First-principles data

| crystal | space group | case | functional | remark | result | expt. |
|---|---|---|---|---|---|---|
| Hg₂MgS₃ | Cc, no. 9 | - | DFT-PBEsol | - | hole mass (harmonic mean over directions) 0.249 m_e; median energy of the optical transitions 4.295 eV | - |
| C₆H₇FO₃ | P1, no. 1 | pressure: 2 GPa | HSE06+D3 | - | lattice constant a 4.978 Å; lattice constant b 5.058 Å; lattice constant c 5.890 Å; density 1.899 g/cm³; mean distance to the nearest neighbour 1.162 Å; shortest distance from C to its first shell of neighbours 1.083 Å | C6H7FO3 (P1): a = 5.172, b = 5.281, c = 6.082 Å (150 K, X-ray diffraction, on the paper's own axes) |
| orthopyroxene magnesium metagermanate | - | -2.25% (001) biaxial strain | PET-OMAD-S (machine-learned potential) | without LO-TO splitting | highest zone-center phonon 903 cm⁻¹ | unstrained MgGeO3 (Pbca): highest zone-centre phonon 903 cm⁻¹ (powder, micro-Raman spectroscopy) |
| MoW₂S₂Se₂Te₂ | P3m1, no. 156 | +3% (0001) biaxial strain | r2SCAN+D3(BJ) | - | lattice constant a 3.419 Å; lattice constant c 20.25 Å; density 7.623 g/cm³; mean distance to the nearest neighbour 2.575 Å; shortest distance from W to its first shell of neighbours 2.469 Å; longest distance from W to its first shell of neighbours 2.557 Å | - |
| Mn2MoN | R3m | -2% biaxial strain in the (11-20) plane | DFT-r2SCAN | - | density of states within about 0.2 eV of the Fermi level 0.723 states/eV per atom; mean Fermi velocity 2.457 10⁵ m/s; spin polarisation near the Fermi level -37.45 %; largest spin moment on one atom 2.702 μB | - |
| barium dititanate | C2/m, no. 12 | pressure: 12 GPa | DFT-PBEsol | - | electron effective mass 0.81 electron masses | - |
| MgCdZn4Te6 | P3m1 | - | SCAN | - | electron effective mass 0.10 electron masses | - |
| A15 niobium-germanium | Pm3̄n, no. 223 | ε_biax = -1.5% in the (111) plane, all other strains zero | DFT-PBEsol | doubtful: the cells may differ in a second way, such as a distortion that only some of them made, so their differences needn't come from the stated change | density of states within about 0.2 eV of the Fermi level 1.288 states/eV per atom; energy relative to the unstrained cell 9.776 meV/atom; mean in-plane stress, positive in tension -6.636 GPa | - |
| ordered GaSe₀.₅S₀.₅ | Cm, no. 8 | - | rev-vdW-DF2 | - | formation energy -0.58 eV per atom | - |
| In₂AlPdRh₂Zr₃ | Amm2, no. 38 | -2% (001) biaxial strain | DFT-r2SCAN | doubtful | energy relative to the unstrained cell 9.622 meV/atom | - |
| Sn₂InCuO₆ | R3, no. 146 | +2% [112̄0] uniaxial strain, lateral dimensions fixed | MACE-MPA-0 (machine-learned potential) | - | energy relative to the unstrained cell 3.644 meV/atom; uniaxial stress, positive in tension 4.496 GPa | - |
| Ga₃InAs₃Sb | P3m1, no. 156 | - | DFT-PBEsol | without LO-TO splitting | highest zone-center phonon 254 cm⁻¹ | - |
| C₈H₆BrN | P1̄, no. 2 | - | HSE06+D3 | - | lattice constant a 7.385 Å; lattice constant b 7.857 Å; lattice constant c 8.101 Å; density 1.708 g/cm³; mean distance to the nearest neighbour 1.201 Å | a = 7.517, b = 7.838, c = 7.943 Å (single crystal, 296 K, single-crystal X-ray diffraction, on the paper's own axes) |
| RuPd3 | Pm-3m | - | WC | - | bulk modulus 239 GPa | - |
| Sn₂Cs₂STe₂ | C2/m, no. 12 | - | WC | doubtful: it includes the strain energy of another functional's geometry | formation energy -0.75 eV per atom | - |
| lanthanum tantalate | Pbca, no. 61 | +2.4% (001) biaxial strain | DFT-HSE06 | - | theoretical band gap 4.40 eV | - |
| Sn₃Ni₄Ti | I4/mmm, no. 139 | - | MACE-MPA-0 (machine-learned potential) | without LO-TO splitting | highest zone-center phonon 210 cm⁻¹ | - |
| In₂YRbBr₆ | R3, no. 146 | -0.8% (101̄0) biaxial strain | SevenNet-l3i5 (machine-learned potential) | - | energy relative to the unstrained cell 0.040 meV/atom; mean in-plane stress, positive in tension -0.021 GPa | - |
| Pb₅GeO₈ | P1̄, no. 2 | - | rev-vdW-DF2 | - | onset of strong absorption (10 per μm) 2.355 eV; reflectance at 589 nm 26.95 %; refractive index at 589 nm 3.159; extinction coefficient at 589 nm 0.035; refractive index at 193 nm 1.704; extinction coefficient at 193 nm 1.461 | - |
| VW₃S₂Se₄Te₂ | P3m1, no. 156 | - | r2SCAN+D3(BJ) | - | density 8.197 g/cm³; mean distance to the nearest neighbour 2.539 Å; lattice constant a 3.321 Å; lattice constant c 26.26 Å; mean distance from the V site to its 6 nearest neighbours 2.486 Å | - |
| AuPd₂V | R3̄m, no. 166 | - | MS-B86bl | - | density of states within about 0.2 eV of the Fermi level 0.853 states/eV per atom; mean Fermi velocity 4.351 10⁵ m/s | - |
| Rb2AgBiBr6 | Fm-3m | -2% uniaxial strain along [111] | DFT-r2SCAN | - | theoretical smallest direct gap 2.653 eV | - |
| AlAuAg₂ | P4/mmm, no. 123 | - | DFT-PBEsol | - | formation energy -0.09 eV per atom | - |
| Al₂ZnTa | P4/mmm, no. 123 | - | WC | - | volume 15.1 Å³ per atom | - |
| C₂H₆Cl₅TaS | Cmc2₁, no. 36 | - | r2SCAN+D3(BJ) | - | density 2.727 g/cm³; mean distance to the nearest neighbour 1.627 Å; lattice constant a 8.009 Å; lattice constant b 11.80 Å; lattice constant c 10.83 Å; mean distance from the S site to its 2 nearest neighbours 1.803 Å | - |
| Np₂KS₆ | Immm, no. 71 | - | r2SCAN-L | doubtful: it includes the strain energy of another functional's geometry | formation energy -1.46 eV per atom | - |
| Ni₂Ti₃Si₃Ge | Cm, no. 8 | using the Hf₃Ni₂Si₃Ge cell parameters | DFT-HSE06 | - | density of states within about 0.2 eV of the Fermi level 0.397 states/eV per atom | - |
| orthorhombic silicon disulfide | - | -4.5% (010) biaxial strain | r2SCAN+D3(BJ) | - | median energy of the optical transitions 7.891 eV; energy relative to the unstrained cell 21.64 meV/atom; mean in-plane stress, positive in tension -3.228 GPa | - |
| PtMn₂Cr | Fm3̄m, no. 225 | using the CrMn₂Co cell parameters | DFT-PBEsol | doubtful | elastic constant C12 336.1 GPa; elastic constant C44 150.6 GPa; largest spin moment on one atom 2.488 μB; Poisson's ratio (Hill average) 0.418 | - |
| MgSnGeO5 | C2/c | - | DFT-r2SCAN | - | density 5.160 g/cm³; mean distance to the nearest neighbour 1.853 Å; lattice constant a 6.506 Å; lattice constant b 8.752 Å; lattice constant c 7.269 Å; β of the conventional cell 113.1 ° | - |
| Ti5MoCo4 | P4/mmm | - | DFT-r2SCAN | - | formation energy -0.25 eV per atom | - |
| Y3C2 | R-3m | at 1.5 GPa | PET-OMAD-S (machine-learned potential) | - | volume 20.2 Å³ per atom | - |